Compound  Space group  Case  Theory  Result  observed
hexagonal Cs1 K1 Se1  P63/mmc  -  r²SCAN+rVV10  energy of formation -1.31 eV/atom  -
triclinic Cl7 Cr3 K4 O6  P-1  -  DFT (r2SCAN)  volume 25.2 Å³/atom  -
orthorhombic Be1 Mo1  Cmcm  (010) slab  DFT (r2SCAN)  work function 4.99 eV  -
monoclinic Ba1 Cu1 Mn1 O3  C2/c  -  DFT (r2SCAN)  energy of formation -2.00 eV/atom  -
FrTlLu2Se4  R-3m  -  HSEsol  volume 29.1 Å³/atom  -
MnP-type NiSi  Pnma  compare: elements  RPBE  volume in RPBE 12.47 Å³ per atom; formation energy in RPBE -0.464 eV per atom  volume 12.15 Å³/atom (diffraction), formation enthalpy -89.6 kJ/mol (298 K)
Na3CuC4  R-3m  -  DD-r²SCANH with spin-orbit coupling  excess of the least direct gap over the band gap by DD-r2SCANH 0.18 eV  -
trigonal Fe1 H6 K2 Mg1  P-3m1  without spin polarization  DFT (r2SCAN)  volume 13.7 Å³/atom  -
orthorhombic Al2 Ba1 S4  Cccm  -  a learned potential, on slabs that it relaxed and DFT didn't  mean surface energy of the equilibrium shape, from slabs that a learned potential relaxed and DFT didn't 0.48 J/m²; share of the equilibrium shape on its main form of face, from slabs that a learned potential relaxed and DFT didn't 65 %; flatness of the equilibrium shape, from slabs that a learned potential relaxed and DFT didn't 1.03; elongation of the equilibrium shape, from slabs that a learned potential relaxed and DFT didn't 2.34; sphericity of the equilibrium shape, from slabs that a learned potential relaxed and DFT didn't 0.82  -
Hg4CdO5  P1  -  HSE06+D3  volume 15.5 Å³/atom  -
Cs2SnI3Br3  Fmm2  -  r²SCAN+rVV10  net moment 0.00 μB/atom  -
defect chalcopyrite CdIn2Te4  -  -  HSEsol  calculated least direct gap 1.65 eV; calculated band gap with spin-orbit coupling 1.33 eV; density 5.84 g/cm³; energy above competing phases -18 meV/atom  smallest direct gap 1.25 eV, band gap 1.26 eV, density 5.88 g/cm³ (tetragonal)